First-principles data

Compound & Symmetry & System & Theory & Calculated E$_{g}$ (direct) [eV] & experiment \\
\hline
GaAl$_{3}$O$_{6}$ & #8 & - & DFT-PBEsol & 3.538 & GaAl3O6 (alloy, R-3c): band gap 7.88 eV (film, XPS energy-loss onset) \\
HfZrO$_{4}$ (HZO) & #7 & - & HSE06@PBE & 5.785 & - \\
vacancy-ordered double perovskite cesium hexachlorostannate & - & under biaxial strain of +0.75% in the (001) plane & HSE06@PBE & 4.026 & unstrained Cs2SnCl6 (Fm-3m): optical gap 4.66 eV (diffuse reflectance) \\
α-quartz germanium dioxide & #154 & - & PBE0 & 6.106 & band gap 6.6 eV (hexagonal, quartz type) \\
2H-gallium phosphide & - & - & GW (G0W0@PBE) & 1.910 & GaP (wurtzite, P63mc): band gap 2.13 eV (nanostructure, 4 K) \\
TlAlTi2S6 & Pmm2 & - & GW (G0W0@PBEsol) & 2.288 & - \\
LaSiGeTaO$_{8}$ & #119 & under biaxial strain of +0.75% in the (100) plane & HSE06@PBE & 5.055 & - \\
K$_{2}$ClBr & #166 & (0001)-plane biaxial strain: +1%, cell clamped out of plane & DFT-PBEsol & 4.458 & - \\
HfZrN$_{2}$Br$_{2}$ & - & 2D sheet & DFT-PBE & 2.166 & - \\
AgHgPS$_{3}$ & #9 & - & HSE06@PBE & 2.245 & - \\
Li$_{2}$SnMoO$_{6}$ & #146 & - & DFT-r2SCAN & 2.678 & - \\
K$_{2}$TaNbO$_{6}$ & #225 & - & HSE06@PBE & 3.653 & - \\